At the r2SCAN+SOC level, Pd3Nb2S8 (space group P-3m1) (remark: doubtful: it includes the strain energy of another functional's geometry) shows a formation energy per atom of -0.73 eV per atom.
At the PBEsol level, Ge4Si7C (space group P3m1) (-0.75% biaxial strain in the (0001) plane) shows a volume per atom of 19.2 Å3/atom.
At the HSE06 level, In4Ga3AlAs8 (space group P-4m2) (-3% uniaxial strain along [110]) shows a lattice parameter a of 4.117 Å, a c-axis length of 23.89 Å, a density of 5.315 g/cc, a mean nearest-neighbour (NN) spacing of 2.510 Å, a d_min(In–first shell) of 2.612 Å and a distance from indium to the furthest atom in its first coordination sphere of 2.614 Å.
At the r2SCAN level, FeSe4 (space group C2/m) (on the lattice of RuSe4) (remark: doubtful: the average over energy may be far from the value at the Fermi level itself, and can even change the other way) shows a density of electronic states g(E) within roughly 0.2 eV on either side of the Fermi level of 0.230 states/eV per atom.
At the r2SCAN level, BaPRu2Si (space group #107) shows a lattice parameter a of 4.156 Å, a c-axis length of 11.68 Å, a density of 6.560 g/cc, a mean nearest-neighbour (NN) spacing of 2.548 Å, a d_min(Ru–first shell) of 2.310 Å and a distance from ruthenium to the furthest atom in its first coordination sphere of 2.345 Å.
According to PBEsol, Cl6CsFeMn (space group #162) has a density of electronic states g(E) within roughly 0.4 eV on either side of the Fermi level of 0.599 states/eV per atom, a spin polarization ratio near the Fermi energy of -22.86 %, a maximum spin magnetic moment on a single atom of 4.050 μ_B and an energy relative to the P312 ordering of -8.622 meV per atom.
At the r2SCAN level, Co2SnZr2 (space group #127) (+1.5% uniaxial strain along [001]) shows a density of electronic states g(E) within roughly 0.2 eV on either side of the Fermi level of 0.794 states/eV per atom, an energy relative to the unstrained structure of 1.408 meV per atom and an axial stress under uniaxial loading (tensile positive) of 1.712 GPa.
At the WC level, Br2I2PbRb2 (space group #139) (remark: without LO-TO splitting) shows an ω_max(Γ) of 150 cm⁻¹.
According to r2SCAN, AgAsSr (space group #71) has a density of 5.923 g/cc, a mean nearest-neighbour (NN) spacing of 2.849 Å, a lattice parameter a of 4.506 Å, a cell length b of 7.974 Å, a c-axis length of 8.441 Å and a smallest separation between any silver atom and another atom of 2.626 Å.
According to LDA, UCo3 (space group R-3m) (+4.5% biaxial strain in the (0001) plane) has a density of electronic states g(E) within roughly 0.4 eV on either side of the Fermi level of 1.758 states/eV per atom, an energy relative to the unstrained structure of 64.07 meV per atom and a mean biaxial stress (tension positive) of 16.76 GPa.
Measurements on VPt3 (Pm-3m) find a volume of 14.49 Å³/atom (diffraction). At the r2SCAN level, VPt3 (space group Pm-3m) shows a volume per atom of 14.9 Å3/atom.
At the HSE06 level, BiGaO8Ta2 (space group #8) (on the lattice of InGaTa2O8) shows a computed band gap of 3.80 eV.
According to r2SCAN, potassium aluminate (KAlO2) (space group #61) (+1.6% biaxial strain in the (001) plane, other dimensions held) has an εs of 8.4.
At the r2SCAN level, Ga5GeY4 (space group #12) shows a density of 5.936 g/cc, a mean nearest-neighbour (NN) spacing of 2.790 Å, a lattice parameter a of 7.279 Å, a cell length b of 8.950 Å, a c-axis length of 7.280 Å and a β angle of the conventional unit cell of 113.6 degrees.
At the HISS level, MgY5Mn3Ni3 (space group Imm2) (on the lattice of MgSc5Mn3Ni3) shows a computed band gap of 0.00 eV.
According to GLLB-SC, SrZrO3 (space group Pnma) (+3% biaxial strain in the (100) plane) has an average electron effective mass of 0.73 m0.
According to SCAN, GeNi2V (space group #11) has a density of electronic states g(E) within roughly 0.2 eV on either side of the Fermi level of 0.671 states/eV per atom.
In experiments on Si (α), the band gap is 1.1 eV. At the HSE06 level, silicon (Si) (space group #136) shows a computed band gap of 1.90 eV.
According to HSE06, Ga2AlB2P5 (space group R3m) (R3m order with 29% unlike pairs) (remark: doubtful: it includes the strain energy of another functional's geometry) has a total energy with respect to the R3m configuration with 14% unlike-atom pairs of 8.976 meV per atom.
At the rVV10 level, NbSeTe (space group #164) (remark: without LO-TO splitting) shows an ω_max(Γ) of 277 cm⁻¹.
According to LAK, Hf6Sb2V (space group #189) (at 3 GPa) has a density of electronic states g(E) within roughly 0.2 eV on either side of the Fermi level of 0.683 states/eV per atom.
At the M11-L level, AuV (space group #123) shows a density of electronic states g(E) within roughly 0.2 eV on either side of the Fermi level of 1.416 states/eV per atom and a mean magnitude of the group velocity on the Fermi surface of 3.089 10⁵ m/s.
At the PET-OMAD-S (machine-learned potential) level, Al2STe2 (space group #44) shows a formation energy per atom of -0.57 eV per atom.
At the vdW-DF3-opt2 level, Mo2TaNbAs6 (space group Cm) shows a computed band gap of 0.00 eV.